Cu2GeHgSSeTe2 (space group No. 8) / DFT (r2SCAN) / volume 25.0 Å³/atom
CdPd3 (space group No. 166) / DFT (PBEsol) / volume 15.4 Å³/atom
InNbO6Sr2 (space group No. 225) / DFT (r2SCAN) / volume 13.7 Å³/atom; vs observed: InNbO6Sr2 (P21/c): volume = 13.36 Å³/atom (diffraction)
BaFe2NSi2 (space group No. 139) / WC / volume 15.4 Å³/atom
C2SiTi (space group No. 156), at 6 GPa / hybrid DFT (HSE06) / volume 11.2 Å³/atom
Na2LiAg3C6 (space group R32) / DFT (PBEsol) / volume 19.6 Å³/atom
ordered Mg0.2Cd0.8S0.4Se0.6 (space group No. 160), -4.5% uniaxial strain along [0001] / DFT (PBEsol) / volume 25.8 Å³/atom
PbHgSSe (space group P3m1) / DFT (PBEsol) / volume 27.6 Å³/atom